According to DFT-PBEsol, neutral Va(Ir) in Ir2RhAl3 (P4/mmm) (24-atom cell) has a density of states within about 0.4 eV of the Fermi level of 0.275 states/eV per atom.

At the DFT-PBEsol level, Ti3Nb2C4 (C2/m) shows a volume of 11.4 Å³/atom.

According to DFT-r2SCAN, the (11-20) surface of BaSiF6 (R-3m) (14.4 Å film) has an ionization energy of 9.17 eV.

According to DFT-PBEsol, the (10-10) surface of Sc3NiAl3Si2 (P-62m) (22.7 Å film) has a density of states within about 0.2 eV of the Fermi level of 0.422 states/eV per atom.

According to DFT-PBEsol, Au substituting for V in Mg2VO4 (Fd-3m) (1 in 4) has a lattice constant a of 8.459 Å, a mean distance from the doped site to its 4 nearest neighbours of 2.150 Å and a change in volume per atom of 4.801 %.

According to DFT-PBEsol, CdMgZnO3 (Cmc2_1) has an energy of formation of -1.73 eV/atom.

According to SCAN+rVV10, O(F) (1-fold site) in cesium tetrafluoroantimonate(III) (CsSbF4) (C2) (1 in 16) has a calculated widest gap near the Fermi level of 2.656 eV and a calculated gap between filled and empty levels of 1.215 eV.

According to HSE03, the (001) surface of CeO (Fm-3m) (12.3 Å film) has a density of states within about 0.2 eV of the Fermi level of 0.705 states/eV per atom.

At the MACE-MPA-0 (machine-learned potential) level, FeRh3Al2 (P4/mmm) shows a lowest optical phonon at the zone centre (negative if imaginary) of 103.4 cm⁻¹.

At the PBEsol+DMFT level, vanadium on the Cd site in cadmium cyanamide (CdCN2) (R-3m) (25% V) shows a largest lasting moment of a d shell in the paramagnet of 2.964 μB and a largest instantaneous moment of a d shell of 3.063 μB.

At the DFT-HSE06 level, the (1 1 0) face of Ca3Co4Ga2 (C2/m) (7.6 Å film) shows a calculated band gap of 0.00 eV.

According to DFT-r2SCAN, Bi2S2Te (Fmmm) has a density of states within about 0.4 eV of the Fermi level of 0.461 states/eV per atom.

According to DFT-PBEsol, neutral Va(In) (site 5 of 6) in ordered InP0.5Sb0.5 (P3m1) (36-atom cell) has a calculated gap between filled and empty levels of 0.000 eV.

According to r²SCAN+D3(BJ)-ATM, C(B) in Hf2Ru6B (Fm-3m) (1 in 4) has a density of states within about 0.4 eV of the Fermi level of 1.007 states/eV per atom.

According to AM05, LaAuCuGa2 (Cmme) has a density of states within about 0.4 eV of the Fermi level of 0.546 states/eV per atom.

At the DFT-r2SCAN level, Mg3Ni2PdGa3 (P-6) shows a density of states within about 0.4 eV of the Fermi level of 0.428 states/eV per atom and an energy of mixing from MgPdGa and MgNiGa in the P-62m structure of -9.531 meV/atom.

At the DFT-r2SCAN level, the (11-20) surface of Y4InSnC2 (P-6m2) (7.1 Å film) shows a surface energy of 1.10 J/m2.

According to DFT-PBEsol, neutral Si(Sn) (site 1 of 2) in SnSi5 (P3m1) (36-atom cell) has a density of states within about 0.4 eV of the Fermi level of 0.102 states/eV per atom.

At the mBEEF level, a neutral Te-on-Nb antisite in NbTe5 (Cmcm) (36-atom cell, Nb-rich) (remark: doubtful: it includes the strain energy of another functional's geometry) shows a defect formation energy of 3.19 eV.

At the DFT-PBEsol level, ZrTi3Co2Ge2 (Pm) (remark: doubtful: the cell and its end members may not have kept one structure) shows an energy of mixing from Zr2CoGe and Ti2CoGe in the Pmc21 structure of -3.499 meV/atom.

At the HSE12 level, neutral Sr(Pt) (5-fold site) in Sr2RuPt3Ge4 (P-4m2) (30-atom cell) shows a density of states within about 0.4 eV of the Fermi level of 0.267 states/eV per atom.

At the MEAM (force field) level, Fe3Co2Ni3 (P3m1) shows an elastic constant C44 of 61.99 GPa and a Poisson's ratio (Hill average) of 0.332.

At the DFT-r2SCAN level, SrCaSi (P4/nmm) shows a volume of 31.4 Å³/atom. Experiment gives SrCaSi (Pnma) a volume of 30.63 Å³/atom (diffraction).

At the r²SCAN+rVV10+SOC level, the (1 0 1) face of lanthanum niobate (LaNbO4) (I4_1/a) (4.9 Å film) (remark: doubtful: it includes the strain energy of another functional's geometry) shows a surface energy of 1.12 J/m2.